First-principles data

The (010) face of Ba$_2$In$_2$Bi$_2$P (barium indium bismuth phosphide) [C2/m] (10.8-Å-thick slab) was studied in HISS, where its calculated band gap equals 0.0 eV. Within HSE06, Cs3Ag2Cl3Br2 [I4/mmm] is found to have a calculated band gap of 3.0 eV. Within PBEsol, the (10$\bar{1}$0) face of Mg-Zr-Al compound MgZrAl [P$\bar{6}$2m] (13.6-Å-thick slab) is found to have a calculated band gap of 0.0 eV. Within mBEEF, a (110) film of YNiCu (about 9 Å thick (on the ordered crystal's own axes)) is found to have a calculated band gap of 0.0 eV. The (100) surface of Y4AsTe3 [I4/mmm] (9.0 Å film) was studied in r2SCAN, where its calculated band gap equals 0.0 eV. Measurements on bulk FePd3 (Pm-3m) find a band gap of 0 eV (a metal, no gap). The (11$\bar{2}$0) face of Fe-Pd compound FePd$_3$ [R$\bar{3}$m] (6.8-Å-thick slab) was studied in r2SCAN, where its calculated band gap equals 0.0 eV. Within HSE06, Ag2Zn3Ga2 [C2/m] is found to have a calculated band gap of 0.0 eV. FrAt [Pm-3m] was studied in TASK, where its calculated band gap equals 5.2 eV. The (001) face of Mg-Ti-Ir compound Mg$_5$TiIr$_6$ [Immm] (19.5-Å-thick slab) was studied in HSE06, where its calculated band gap equals 0.0 eV. Within HISS, the (11$\bar{2}$0) face of Ti$_2$Co$_2$NiSi$_4$ (titanium cobalt nickel silicide) [P$\bar{3}$m1] (3.8-Å-thick slab) is found to have a calculated band gap of 0.0 eV. Within HSE06, the (11$\bar{2}$0) face of ordered PbS$_{0.25}$Se$_{0.5}$Te$_{0.25}$ [R3m] (10.8-Å-thick slab) is found to have a calculated band gap of 1.2 eV. the Ir-Rh-Cu compound Ir$_4$RhCu$_2$ [Immm] was studied in HSE06, where its calculated band gap equals 0.0 eV. Within HSE06, the Ta-Nb compound Ta$_4$Nb$_3$ [R$\bar{3}$m] is found to have a calculated band gap of 0.0 eV. Within HSE06+D3(BJ), Mo$_3$S$_2$Se$_4$ [Cm] is found to have a calculated band gap of 1.4 eV. Ba2CoVO6 [Fm-3m] was studied in WC (remark: doubtful: the run may have ended in a false, metastable or unconverged electronic or spin state), where its calculated band gap equals 0.0 eV. Within PBEsol, the Y-Au-Ag compound YAu$_4$Ag$_2$ [I4/mmm] is found to have a calculated band gap of 0.0 eV. A (10$\bar{1}$0)-oriented slab of Li$_3$YAs$_2$ (lithium yttrium arsenide) (ca. 11 Å thick, in the ordered crystal's own setting, outermost Li sites occupied by In) was studied in HSE06, where its calculated band gap equals 0.0 eV. Within HSE12s+SOC, the (100) face of Mg-Ni-In compound MgNiIn [Pnma] (8.5-Å-thick slab) is found to have a calculated band gap of 0.0 eV. The (11$\bar{2}$0) face of In$_2$Al$_2$NP$_3$ [P3m1] (9.6-Å-thick slab) was studied in HSE12s, where its calculated band gap equals 1.5 eV. Within MVS, Ca5RhPd4 [P4/mmm] is found to have a calculated band gap of 0.0 eV. Experiment gives Nb2SnO6 (C2/c) an optical gap of 2.33 eV (roughly, with about 2.45 eV in most powders from a flux, at an unstated temperature, by diffuse reflectance). foordite Nb$_2$SnO$_6$ was studied in PBEsol0+SOC, where its calculated band gap equals 3.2 eV. A freestanding sheet of MnPdO$_4$ (manganese palladium oxide) [C2/m] (number of layers: 1) was studied in HSE06 (remark: not the ground state), where its calculated band gap equals 3.2 eV. A (10-11) film of PtAg (about 9 Å thick ({20-21} on the underlying hexagonal axes)) was studied in PBEsol, where its calculated band gap equals 0.0 eV. A (001)-oriented slab of Th-Co compound ThCo (t ≈ 8 Å, outermost Co atoms replaced with Pt) was studied in r2SCAN+rVV10, where its calculated band gap equals 0.0 eV. Within HSEsol, the (010) face of La-Rh-In compound La$_3$Rh$_2$In$_3$ [C2/m] (7.2-Å-thick slab) is found to have a calculated band gap of 0.0 eV. The (100) surface of Hf2Zr3C5 [C2/m] (19.0 Å film) was studied in r2SCAN+SOC, where its calculated band gap equals 0.0 eV. A freestanding sheet of As$_2$OS$_2$ [P1] (number of layers: 1) was studied in HSE06+D3, where its calculated band gap equals 2.8 eV. As measured, bulk TiGe2 (Fddd) has a band gap of 0 eV (metallic, no gap). Within HSE06, the (110) face of C54 TiGe$_2$ [Fddd] (6.5-Å-thick slab) is found to have a calculated band gap of 0.0 eV. In experiments on AgAlS2 (I-42d), the band gap is 3.13 eV (single crystal, room-temperature gap). AgAlS2 [P3m1] was studied in optB86b-vdW, where its calculated band gap equals 1.7 eV. As measured, SrTiO3 (Pm-3m) has a band gap of 3.2 eV (298 K). SrTiO$_3$ (strontium titanium oxide) [P2$_1$/m] was studied in HSE12s, where its calculated band gap equals 6.1 eV. Within vdW-DF2, LaAuAsH [P3m1] is found to have a calculated band gap of 0.8 eV. Cs$_3$Au$_2$Br (cesium gold bromide) [P4/mmm] was studied in MS1, where its calculated band gap equals 2.1 eV.